First-principles data

1. MgHg3S2Se2 (R-3m), on the lattice of MgPb3S2Se2: LDA DOS near E<sub>F</sub> (about ±0.2 eV) 0.522 states/eV per atom
2. HfTiAsB (P6<sub>3</sub>mc): HSEsol DOS near E<sub>F</sub> (about ±0.2 eV) 0.252 states/eV per atom
3. A15 triniobium aluminide (Pm-3n), under uniaxial strain of -0.5% in the [001] direction: HSE06 DOS near E<sub>F</sub> (about ±0.2 eV) 1.122 states/eV per atom, strain energy E<sub>s</sub> -1.410 meV atom⁻¹, longitudinal stress in uniaxial tension (+) or compression (−) 1.438 GPa
4. CoPd (Pmma), (001) plane strained biaxially by +3%, remaining dimensions unchanged: PBEsol DOS near E<sub>F</sub> (about ±0.2 eV) 1.211 states/eV per atom, mean carrier speed at the Fermi energy 2.477 10⁵ m/s, spin polarization ratio near the Fermi energy -77.08 %, maximum spin magnetic moment on a single atom 1.959 μ_B, MCA energy (positive for easy-axis anisotropy) 0.013 meV atom⁻¹, MAE density (easy axis if positive) 0.159 MJ/m³ [measured: unstrained CoPd (phase not stated): ordered moment 1.97 μB (for Co, neutron diffraction)]
5. MnTe<sub>5</sub>F (P-1): rev-vdW-DF2 DOS near E<sub>F</sub> (about ±0.2 eV) 0.295 states/eV per atom, spin polarization ratio near the Fermi energy 57.65 %, maximum spin magnetic moment on a single atom 3.994 μ_B
6. VPtSe₂Te₂ (P3m1): LDA DOS near E<sub>F</sub> (about ±0.2 eV) 0.527 states/eV per atom, spin polarization ratio near the Fermi energy 71.01 %, maximum spin magnetic moment on a single atom 1.402 μ_B
7. Hf3Rh (Cmcm): PBEsol DOS near E<sub>F</sub> (about ±0.2 eV) 0.932 states/eV per atom, Hill shear modulus 34.28 GPa, VRH Young's modulus 94.85 GPa, Poisson's ratio ν<sub>H</sub> in the Hill approximation 0.384, isotropic aggregate V<sub>P</sub> 3.633 km/s, polycrystalline shear wave velocity 1.579 km/s
8. Nb<sub>3</sub>TaMo<sub>4</sub> (P4/mmm): rMS-RPBEl DOS near E<sub>F</sub> (about ±0.2 eV) 0.628 states/eV per atom
9. NbPt<sub>7</sub> (Fm-3m): AM05 DOS near E<sub>F</sub> (about ±0.2 eV) 0.949 states/eV per atom
10. RuCoNi (P3m1): v2-sregTM DOS near E<sub>F</sub> (about ±0.2 eV) 1.118 states/eV per atom, spin polarization ratio near the Fermi energy -36.25 %, maximum spin magnetic moment on a single atom 1.843 μ_B
11. FeCoNi<sub>2</sub> (I4/mmm), under biaxial strain of -1.2% in the (001) plane: r²SCAN DOS near E<sub>F</sub> (about ±0.2 eV) 0.527 states/eV per atom, mean carrier speed at the Fermi energy 4.398 10⁵ m/s, spin polarization ratio near the Fermi energy -49.94 %, maximum spin magnetic moment on a single atom 2.957 μ_B, strain energy E<sub>s</sub> 3.576 meV atom⁻¹, average in-plane stress (σ<sub>xx</sub> + σ<sub>yy</sub>)/2 (tensile > 0) -4.296 GPa
12. nickel trialuminide (NiAl<sub>3</sub>) (Pmmm), under biaxial strain of +0.8% in the (001) plane: r²SCAN DOS near E<sub>F</sub> (about ±0.2 eV) 0.386 states/eV per atom, mean carrier speed at the Fermi energy 7.764 10⁵ m/s, strain energy E<sub>s</sub> 0.666 meV atom⁻¹, average in-plane stress (σ<sub>xx</sub> + σ<sub>yy</sub>)/2 (tensile > 0) 0.938 GPa
13. Hf<sub>4</sub>NiGaN<sub>2</sub> (P-6m2): PBEsol DOS near E<sub>F</sub> (about ±0.2 eV) 0.598 states/eV per atom
14. tantalum (Ta) (Fd-3m): PBEsol DOS near E<sub>F</sub> (about ±0.2 eV) 1.063 states/eV per atom, Hill shear modulus 65.93 GPa, VRH Young's modulus 179.0 GPa, C<sub>11</sub> 300.2 GPa, C<sub>12</sub> 163.4 GPa, C<sub>44</sub> 64.34 GPa [measured: Ta (Im-3m): shear modulus 70 GPa; Ta (bcc, Im-3m): Young's modulus 185.7 GPa]
15. AlB2-type CrB2 (P6/mmm): r²SCAN+SOC DOS near E<sub>F</sub> (about ±0.2 eV) 0.401 states/eV per atom, maximum spin magnetic moment on a single atom 2.160 μ_B, magnitude of the largest atomic orbital magnetic moment 0.009 μ_B [measured: ordered moment 0.5 μB (hexagonal C32 (AlB2-type), single crystal, for Cr, neutron scattering)]
16. AuVS<sub>2</sub> (R-3m), P = 10 GPa: WC DOS near E<sub>F</sub> (about ±0.2 eV) 0.376 states/eV per atom, mean carrier speed at the Fermi energy 4.065 10⁵ m/s
17. CrNi5C2N2 (Cm), at 3 GPa: PBEsol DOS near E<sub>F</sub> (about ±0.2 eV) 0.562 states/eV per atom
18. Ta<sub>4</sub>VMn<sub>5</sub> (P4/mmm): optB86b-vdW DOS near E<sub>F</sub> (about ±0.2 eV) 0.297 states/eV per atom
19. TiFe<sub>2</sub>In (P4/mmm): LDA (VWN) DOS near E<sub>F</sub> (about ±0.2 eV) 1.020 states/eV per atom, mean carrier speed at the Fermi energy 1.644 10⁵ m/s, spin polarization ratio near the Fermi energy -76.49 %, maximum spin magnetic moment on a single atom 0.674 μ_B
20. Nb2SiC (P63/mmc): WC DOS near E<sub>F</sub> (about ±0.2 eV) 0.356 states/eV per atom
21. Fe<sub>4</sub>PtMn<sub>4</sub> (I4/mmm): r²SCAN DOS near E<sub>F</sub> (about ±0.2 eV) 0.525 states/eV per atom, spin polarization ratio near the Fermi energy -43.19 %, maximum spin magnetic moment on a single atom 3.769 μ_B
22. AgSnBi<sub>2</sub>Te<sub>4</sub> (P2/m), P = 2 GPa: MS1 (remark: doubtful) DOS near E<sub>F</sub> (about ±0.2 eV) 0.549 states/eV per atom
23. ClI (P21/c): vdW-DF DOS near E<sub>F</sub> (about ±0.2 eV) 0.682 states/eV per atom
24. Si (Pm-3m), +0.75% biaxial strain in the (001) plane: AM05 DOS near E<sub>F</sub> (about ±0.2 eV) 0.422 states/eV per atom, mean carrier speed at the Fermi energy 13.28 10⁵ m/s
25. Ti<sub>3</sub>Co<sub>5</sub> (Cmmm), +1% [001] uniaxial strain, lateral dimensions fixed: r²SCAN DOS near E<sub>F</sub> (about ±0.2 eV) 0.565 states/eV per atom, spin polarization ratio near the Fermi energy 4.67 %, maximum spin magnetic moment on a single atom 1.278 μ_B
26. Fe<sub>6</sub>AlSi (P4/mmm): PBEsol+SOC DOS near E<sub>F</sub> (about ±0.2 eV) 0.545 states/eV per atom, maximum spin magnetic moment on a single atom 2.318 μ_B, magnitude of the largest atomic orbital magnetic moment 0.062 μ_B
27. La<sub>4</sub>Pb<sub>2</sub>O (I4/mmm), under uniaxial strain of -2.4% in the [100] direction: r²SCAN DOS near E<sub>F</sub> (about ±0.2 eV) 1.104 states/eV per atom, strain energy E<sub>s</sub> 4.448 meV atom⁻¹, longitudinal stress in uniaxial tension (+) or compression (−) -2.180 GPa
28. Ti3MoRu3Co (P4mm), +3% biaxial strain in the (100) plane: HSE06 DOS near E<sub>F</sub> (about ±0.2 eV) 0.273 states/eV per atom, spin polarization ratio near the Fermi energy 12.18 %, maximum spin magnetic moment on a single atom 2.023 μ_B
29. Fe5RhPt2 (P3m1): r²SCAN DOS near E<sub>F</sub> (about ±0.2 eV) 0.974 states/eV per atom, spin polarization ratio near the Fermi energy -63.35 %, maximum spin magnetic moment on a single atom 3.047 μ_B
30. Zr<sub>2</sub>Nb<sub>2</sub>B<sub>3</sub> (C2/m): SG4 DOS near E<sub>F</sub> (about ±0.2 eV) 0.533 states/eV per atom
31. germanium phosphide (GeP) (R-3m): rev-vdW-DF2 DOS near E<sub>F</sub> (about ±0.2 eV) 0.075 states/eV per atom, Hill shear modulus 30.28 GPa, VRH Young's modulus 73.00 GPa, C<sub>11</sub> 138.2 GPa, C<sub>12</sub> 33.13 GPa, C<sub>13</sub> 11.74 GPa
32. Cu<sub>6</sub>InSn (P-6m2), (0001) plane strained biaxially by +1.5%, remaining dimensions unchanged: optPBE-vdW DOS near E<sub>F</sub> (about ±0.2 eV) 0.320 states/eV per atom, strain energy E<sub>s</sub> 3.614 meV atom⁻¹, average in-plane stress (σ<sub>xx</sub> + σ<sub>yy</sub>)/2 (tensile > 0) 2.736 GPa